First-principles data

Task: estimate the HSEsol result for antifluorite Li2Se (at 4 GPa).
Answer: calculated band gap 3.6 eV

Q: What does DFT (LDA) give for Ge2STe (R3m, rhombohedral)?
A: The hole mass (harmonic mean over directions) is 0.225 m_e.

Q: What does DFT-PBEsol give for the strontium ruthenium phosphide SrRu2P2 (I4/mmm, tetragonal)?
A: The density of states within about 0.2 eV of the Fermi level is 0.327 states/eV per atom, the shear modulus (Hill average) is 59.48 GPa, the Young's modulus (Hill average) is 147.5 GPa, the elastic constant C11 is 251.5 GPa, the elastic constant C12 is 104.3 GPa and the elastic constant C13 is 54.46 GPa.

Q: What does HSEsol give for In4P3Bi (I-42m, tetragonal)?
A: The calculated smallest direct gap is 0.412 eV.

Task: estimate the PET-OMAD-S (machine-learned potential) result for Pb (Fm-3m, cubic).
Answer: volume 30 Å³/atom
As measured, it has a volume of 30.33 Å³/atom (diffraction).

Q: What does PET-OMat-S (machine-learned potential) give for intermetallic TaRe2 (P-3m1, trigonal) (remark: without LO-TO splitting)?
A: The top optical phonon is 183 cm-1.

Q: What does PBE+D3(BJ) give for orthorhombic SiS2 (Ibam) (+2.4% biaxial strain in the (100) plane)?
A: The lattice constant a is 5.300 Å, the lattice constant b is 9.751 Å, the lattice constant c is 5.655 Å, the density is 2.095 g/cm³, the mean distance to the nearest neighbour is 2.151 Å and the shortest distance from S to its first shell of neighbours is 2.151 Å.
In experiments on SiS2 (Ibam), a = 5.564 Å (structure determination, on the paper's own axes). In experiments on unstrained SiS2 (orthorhombic, Ibam), the density is 2.02 g/cm³.

Task: estimate the DFT-r2SCAN result for the titanium aluminum nitride Ti2AlN (P6_3/mmc, hexagonal) (+1.2% biaxial strain in the (0001) plane).
Answer: calculated band gap 0.0 eV
Experimentally, unstrained Ti2AlN (MAX phase, P63/mmc) has a band gap of 0 eV (a metal, no gap).

Q: What does DFT-r2SCAN give for γ-TiAl (P4/mmm) (at 5 GPa)?
A: The volume is 15 Å³/atom.

Task: estimate the DFT-PBE result for B2 CoAl (Pm-3m).
Answer: volume 12 Å³/atom

Q: What does DFT-PBEsol give for wurtzite ZnO (P63mc)?
A: The lowest optical phonon at the zone centre (negative if imaginary) is 87.53 cm⁻¹.

Task: estimate the PET-OMAD-S (machine-learned potential) result for the lutetium titanium nitride LuTi3N4 (Pm-3m, cubic).
Answer: shear modulus (Hill average) 160.4 GPa, Young's modulus (Hill average) 393.4 GPa, highest zone-centre vibration of the computed cell 648.6 cm⁻¹, energy of mixing from LuN and TiN in the Fm-3m structure 106.1 meV/atom, Poisson's ratio (Hill average) 0.226 and longitudinal speed of sound in a polycrystal 7.690 km/s